Computed values

Task: estimate the PBEsol result for tetragonal Pd3Se in #82.
Answer: E_form -0.2 eV/atom

Q: What does PBEsol give for hexagonal TaZn3 in #194?
A: The calculated energy band gap is 0.0 eV.

Task: estimate the PBEsol result for MgNbRuAl in F-43m.
Answer: lowest zone-centre optic mode frequency (negative when imaginary) 186.9 1/cm

Q: What does MS-B86bl give for the (110) surface of cubic Ra2PbTeO6 in #225 (slab thickness = 12.3 Å)?
A: The EA is 2.7 eV.

Q: What does HSE12 give for Cs2SnBr4I2 in I4/mmm?
A: The calculated minimum vertical band gap is 2.263 eV.
In the lab, Cs2SnBr4I2 (alloy, Fm-3m) shows an optical gap of 1.63 eV (film, UV-vis-NIR absorption edge).

Task: estimate the PBEsol result for Ti substituting for In (site 3 of 4) in Y3ScIn4N8 in Cm (1 in 8).
Answer: substitution energy E_sub -3.0 eV

Task: estimate the r²SCAN result for Co2Pt3Cu in P4/mmm.
Answer: cell volume per atom 13 A^3/atom

Q: What does WC give for tetragonal CaAl2Se4 in #97 (remark: doubtful: it includes the strain energy of another functional's geometry)?
A: The E_form is -1.2 eV/atom.

Task: estimate the HSE06 result for substitutional S on the O site in škáchaite (CaCoC2O6) (1/24 substitution).
Answer: lattice parameter a 4.887 Å, length of lattice vector c 16.35 Å, d_avg (doped site to nearest atom) 1.713 Å and volumetric strain based on volume per atom 3.436 %

Q: What does r²SCAN give for the (110) surface of tetragonal Ag4Cu in #87 (slab thickness = 13.4 Å)?
A: The surface energy per unit area is 1.1 J m⁻².

Task: estimate the r²SCAN result for the (110) surface of tetragonal Sc2RuNi in #123 (slab thickness = 13.5 Å).
Answer: E_vac − E_F 4.0 eV

Q: What does r²SCAN give for substitutional F on the O site (site 4 of 4) in monoclinic YLuTa2O8 in #5 (F doping level: 12.5%)?
A: The lattice parameter a is 6.833 Å, the lattice constant b is 10.90 Å, the length of lattice vector c is 5.104 Å, the d_avg (doped site to nearest atom) is 2.123 Å and the volumetric strain based on volume per atom is 0.924 %.

Task: estimate the vdW-DF-cx result for a neutral Cd antisite on the Te site (site 2 of 7) in rhombohedral Cd6HgTe7 in #160 (supercell of 42 atoms).
Answer: net μ_spin per cell 0.000 μB and maximum local spin moment 0.000 μB

Task: estimate the r²SCAN+rVV10 result for LaSnO in P4/nmm.
Answer: cell volume per atom 23 A^3/atom

Task: estimate the HSE06 result for substitutional C on the N site in monoclinic CaLa2SnN in #10 (1/6 substitution).
Answer: electronic density of states near the Fermi level (within about 0.4 eV) 0.331 states/eV per atom

Q: What does AM05 give for zinc-blende SiGe?
A: The calculated maximum gap around the Fermi energy is 0.525 eV and the calculated electronic gap between occupied and empty levels is 0.525 eV.
In experiments on Si0.5Ge0.5 (alloy, amorphous), the optical gap is 1.43 eV (film, hydrogenated a-Si,Ge:H, about 50 at.% Ge, magnetron sputtered, Tauc plot).

Q: What does optB86b-vdW give for Cd substituting for Sn in Ta3Sn in Pm-3n (1 in 8)?
A: The electronic density of states near the Fermi level (within about 0.4 eV) is 1.053 states/eV per atom.

Q: What does PBEsol give for substitutional Cu on the Ni site (site 1 of 4) in monoclinic MgSc3Ni8 in #8 (1/24 substitution)?
A: The electronic density of states near the Fermi level (within about 0.4 eV) is 0.815 states/eV per atom.

Task: estimate the r²SCAN result for triclinic Sn3Si5C6Ge2 in #1.
Answer: electronic density of states near the Fermi level (within about 0.4 eV) 0.138 states/eV per atom

Q: What does rMS-RPBEl give for a neutral missing Zn atom in tetragonal Mg4Rh5Zn in #123 (vs. pure elements, 40 atoms/cell) (remark: doubtful: it includes the strain energy of another functional's geometry)?
A: The formation energy E_f is 3.1 eV.

Task: estimate the HSE06 result for a neutral missing Te atom (site 5 of 5) in triclinic WMo3Se3Te5 in #1 (supercell of 24 atoms).
Answer: calculated maximum gap around the Fermi energy 0.517 eV and calculated electronic gap between occupied and empty levels 0.517 eV

Task: estimate the HSE06 result for monoclinic SrCaCo4Ga3B in #5 (remark: doubtful: it includes the strain energy of another functional's geometry).
Answer: alloy formation enthalpy from the F222 parent compounds SrCaCo4Ga4 and SrCaCo4B4 11.11 meV/atom

Task: estimate the LDA result for a two-dimensional structure of monoclinic Hf4ZrSe10 in #12 (2 ML).
Answer: calculated minimum vertical band gap 0.850 eV

Task: estimate the PET-OMat-S (machine-learned potential) result for the (100) surface of tetragonal Ti2Ir in #139 (slab thickness = 6.1 Å).
Answer: surface energy per unit area 2.5 J m⁻²

Q: What does r²SCAN give for monoclinic Cu2CdGeS3Se in #8?
A: The hole conductivity effective mass (directional harmonic mean) is 0.304 m_0.

Q: What does PBEsol+U give for Re substituting for Cu in CuBC4N4 in P-43m (1 in 4)?
A: The net μ_spin per cell is 1.999 μB and the maximum local spin moment is 0.880 μB.

Q: What does r²SCAN give for a neutral missing Hf atom in tetragonal Mg3HfPd4 in #139 (supercell of 32 atoms)?
A: The average outward movement of the atoms coordinating the defect site is -0.035 Å and the maximum displacement of a host atom from its unrelaxed position is 0.087 Å.

Task: estimate the r²SCAN result for tetragonal La2Pd4GaAs3 in #115.
Answer: lattice parameter a 4.351 Å and length of lattice vector c 10.31 Å

Q: What does r²SCAN+rVV10 give for the (010) surface of monoclinic MnAlB in #12 (slab thickness = 7.3 Å)?
A: The magnetic moment per atom is 0.5 Bohr magnetons per atom.

Q: What does SOGGA give for substitutional Cl on the Se site (site 2 of 2) in rhombohedral Y8GaP3Se4 in #166 (1/8 substitution) (remark: doubtful: it includes the strain energy of another functional's geometry)?
A: The substitution energy E_sub is 0.6 eV.

Q: What does PBEsol give for hexagonal La3Rh2In3 in #189?
A: The E_form is -0.6 eV/atom.

Q: What does HISS give for Cu2ZnSnSe4 in I-42m?
A: The calculated maximum gap around the Fermi energy is 1.007 eV and the calculated electronic gap between occupied and empty levels is 1.007 eV.
Experimentally, Cu2ZnSnSe4 (I-4) has a band gap of 1.05 eV (single crystal, electrolyte electroreflectance).